Tb3In5S12 (P21/m): theory against experiment

Density
- calculated, r²SCAN: 5.26 g/cm³
- calculated, HSE: 5.29 g/cm³
- experiment: 5.4 g/cm³ (monoclinic)

Volume
- calculated, r²SCAN: 22.64 Å³/atom
- calculated, HSE: 22.55 Å³/atom
- experiment: 22.64 Å³/atom (diffraction)
- experiment: 22.64 Å³/atom (diffraction)